Calculated properties

Sc5Cr (Cmmm)
functional: r²SCAN
remark: not the ground state
net moment: 0.63 μB per atom

MnCu2SnTe3Se (Cm)
functional: PBEsol
energy of formation: -0.10 eV per atom

Ba3Sn2O7 (Cmmm), +1% biaxial strain in the (001) plane
functional: PBEsol
volume: 15.8 Å³ per atom

VNi2Al3 (P4/mmm)
functional: OFR2
calculated band gap: 0.00 eV

Be3Mg3S5Te (P3m1)
functional: PBEsol
elastic Debye temperature: 378.2 K

CoInO4 (P21/c)
functional: PBEsol
volume: 10.5 Å³ per atom

Mn2FeSn (F-43m)
functional: PET-OMat-S (machine-learned potential)
volume: 13.5 Å³ per atom

LaOH (R-3m)
functional: r²SCAN+D3(BJ)
volume: 15.6 Å³ per atom

Ta2CB (P-6m2)
functional: AM05
calculated band gap: 0.00 eV

Co3NiCu8 (P-3m1)
functional: OFR2
net moment: 0.43 μB per atom

HfZnIn (P63/mmc)
functional: r²SCAN
resistivity at 300 K: 26.9 μΩ cm

Pt5Au (P4/mmm)
functional: LDA
volume: 15.0 Å³ per atom

AuC4N3 (Ima2)
functional: LDA
hole mass (harmonic mean over directions): 1.829 m_e

NbIr2 (I4/mmm)
functional: r²SCAN
lowest optical phonon at the zone centre (negative if imaginary): 63.13 cm⁻¹

Ba2CuN2 (I4/mmm), on the lattice of Ca2CuN2
functional: PBEsol
density of states within about 0.2 eV of the Fermi level: 0.317 states/eV per atom
Drude plasma energy (mean over directions): 4.514 eV
Drude plasma energy (in the basal plane): 5.376 eV
Drude plasma energy (along c): 1.819 eV
resistivity times mean free path, ρλ (mean over directions): 15.68 10⁻¹⁶ Ω m²
resistivity times mean free path, ρλ (in the basal plane): 11.39 10⁻¹⁶ Ω m²

MgRh2Al (Fm-3m)
functional: PBEsol+DMFT
largest lasting moment of a d shell in the paramagnet: 0.027 μB
largest instantaneous moment of a d shell: 1.069 μB
mass enhancement of the quasiparticles: 1.093

NaZnAsO4 (I-4)
functional: SevenNet-0 (machine-learned potential)
bulk modulus: 46 GPa

NiSn2 (Fm-3m)
functional: r²SCAN
density: 8.175 g/cm³
mean distance to the nearest neighbour: 2.693 Å
lattice constant a: 6.220 Å
mean distance from the Ni site to its 8 nearest neighbours: 2.693 Å

Mn2Fe (C2/c)
functional: PBEsol
bulk modulus: 317 GPa

CsAg3Se2 (P-3m1)
functional: HSE06
calculated smallest direct gap: 3.102 eV

Na2Ga2O2SSe (Pm), -2% biaxial strain in the (001) plane
functional: GW (G0W0 from PBE)
calculated smallest direct gap: 4.067 eV

PtAu (P4/nmm)
functional: r²SCAN+SOC
volume: 16.3 Å³ per atom

TaVIr6Al4 (I4/mmm)
functional: HSE06
lowest optical phonon at the zone centre (negative if imaginary): 86.13 cm⁻¹

C2N2 (Pbca), at 3 GPa
functional: HSE06+D3
remark: without LO-TO splitting
top optical phonon: 2511 cm⁻¹
observed: C2N2 (Pbca) at ambient pressure: highest zone-centre phonon 2340 cm⁻¹ (20 K, Raman spectroscopy)